Calculated properties

When Nb2TiN3 (space group C2/m) (-3.6% biaxial strain in the (001) plane, other dimensions held) is calculated with r²SCAN+D3(BJ), the computed bandgap energy is 0.00 eV.
We ran HSE06@PBE on Cd2CaAs2 (space group P-3m1) and found that its computed bandgap energy is 0.89 eV.
We ran LDA on MnCdPI (space group Cm) (+2% biaxial strain in the (001) plane) and found that its computed bandgap energy is 0.00 eV.
When a freestanding sheet of GaAsP2 is calculated with r2SCAN, the computed bandgap energy is 0.50 eV.
We ran HSE06 on AlZrNbN3 (space group I4mm) (on the lattice of NbZrCrN3) and found that its computed bandgap energy is 0.00 eV.
We ran AM05 on Co3Fe (space group P4/mmm) (+1% biaxial strain in the (100) plane) and found that its computed bandgap energy is 0.00 eV.
When Sn2SiGeO8 (space group Immm) is calculated with GLLB-SC, the computed bandgap energy is 3.54 eV.
In experiments on RuS2 (Pa-3), the band gap is 1.22 eV (single crystal, optical absorption). When laurite (RuS2) is calculated with LDA, the computed bandgap energy is 0.42 eV.
We ran PBE on ZnZrO3 (space group R3c) and found that its computed bandgap energy is 3.81 eV.
When HfZr3O8 (space group Amm2) is calculated with LDA, the computed bandgap energy is 4.02 eV.
Experimentally, Cu3AsS4 (enargite, Pmn21) has a band gap of 1.3 eV. We ran HSE06 on Cu3AsS4 (space group P-43m) and found that its computed bandgap energy is 0.00 eV.
Experimentally, CsSnCl1.5Br1.5 (alloy, Pm-3m) has a band gap of 2.26 eV (diffuse reflectance). When Cs2Sn2Cl3Br3 (space group P-4m2) is calculated with HSE06@PBE, the computed bandgap energy is 0.80 eV.